Simulation summary

Calculations on CASN [Cc] with r2SCANh yield a mean atomic volume of 11.6 A^3/atom.
When CuAlS2 (I-42d) is measured, the volume is 18.38 Å³/atom (diffraction). Calculations on chalcopyrite copper aluminum sulfide with revTPSS yield a mean atomic volume of 18.4 A^3/atom.
In the lab, FeSi2 (Cmce) shows a volume of 12.54 Å³/atom (diffraction). With r2SCANh, we obtain for orthorhombic iron disilicide a mean atomic volume of 12.1 A^3/atom.
Calculations on full-Heusler Co₂FeSi with r2SCAN0 yield a mean atomic volume of 10.9 A^3/atom.
In experiments on NaO10Te4Y (P42/nbc), the volume is 16.82 Å³/atom (298 K, diffraction). Calculations on NaO₁₀Te₄Y [P4₂/nbc] with optB86b-vdW yield a mean atomic volume of 16.8 A^3/atom.
Measurements on RbBO2 (R-3c) find a volume of 16.12 Å³/atom (293 K, diffraction). With PET-OMat (a learned potential that was trained on PBE), at its own relaxed structure and not DFT's, we obtain for RbBO2 [R-3c] a mean atomic volume of 17.1 A^3/atom.
When Ni3P (I-4) is measured, the volume is 10.98 Å³/atom (diffraction). With r2SCAN+D4, we obtain for tetragonal trinickel phosphide a mean atomic volume of 10.5 A^3/atom.
With DFT (r2SCAN), we obtain for 1T-zirconium(IV) sulfide a mean atomic volume of 24.0 A^3/atom.
In experiments on TbMnO3 (Pnma), the volume is 11.49 Å³/atom (diffraction). Calculations on TbMnO3 [Pnma] with PBE+D3 yield a mean atomic volume of 11.3 A^3/atom.
Experimentally, VMoO5 (P4/n) has a volume of 13.30 Å³/atom (diffraction). With DFT (PBEsol), we obtain for vanadyl molybdate [P4/n] a mean atomic volume of 13.8 A^3/atom.
Calculations on AlLa [Cmcm] with optB88-vdW yield a mean atomic volume of 26.4 A^3/atom.
Experiment gives Cs2ZnGe3Se8 (P212121) a volume of 30.14 Å³/atom (293 K, diffraction). Calculations on Cs2ZnGe3Se8 [P212121] with revPBE+D3 yield a mean atomic volume of 29.2 A^3/atom.
As measured, PbBr2 (Pnma) has a volume of 30.32 Å³/atom (diffraction). Calculations on orthorhombic lead(II) bromide with DFT (PBE) yield a mean atomic volume of 42.5 A^3/atom.
With DFT (PBE), we obtain for Mo2BC [Cmcm] a mean atomic volume of 10.4 A^3/atom.
In experiments on La5Si3 (I4/mcm), the volume is 28.05 Å³/atom (diffraction). With vdW-DF3-opt2, we obtain for La₅Si₃ [I4/mcm] a mean atomic volume of 27.1 A^3/atom.
Calculations on Heusler GeLiPd₂ with r2SCAN+rVV10 yield a mean atomic volume of 13.5 A^3/atom.
Experiment gives YCrO4 (I41/amd) a volume of 13.17 Å³/atom (diffraction). With B3LYP, we obtain for zircon-type yttrium chromate(V) a mean atomic volume of 13.4 A^3/atom.
Experiment gives AgGaS2 (I-42d) a volume of 21.30 Å³/atom (diffraction). With PBE+D3, we obtain for tetragonal silver thiogallate a mean atomic volume of 21.3 A^3/atom.
Experiment gives PbCrO4 (P21/c) a volume of 14.67 Å³/atom (diffraction). Calculations on monazite-type lead chromate with vdW-DF3-opt2 yield a mean atomic volume of 14.7 A^3/atom.
In experiments on Sr3Ga3TaSi2O14 (P321), the volume is 13.15 Å³/atom (diffraction). With DFT (PBEsol), we obtain for Sr3Ga3TaSi2O14 [P321] a mean atomic volume of 13.1 A^3/atom.
With revPBE+D3, we obtain for SnP2S6 [R3] a mean atomic volume of 21.0 A^3/atom.
Measurements on Li2Se (Fm-3m) find a volume of 18.05 Å³/atom (diffraction). Calculations on antifluorite lithium selenide with r2SCANh yield a mean atomic volume of 17.9 A^3/atom.
With DFT (PBEsol), we obtain for calcium metavanadate [C2/m] a mean atomic volume of 14.7 A^3/atom.
In experiments on Li2Te (Fm-3m), the volume is 22.93 Å³/atom (diffraction). With r2SCAN+D4, we obtain for antifluorite lithium telluride a mean atomic volume of 22.7 A^3/atom.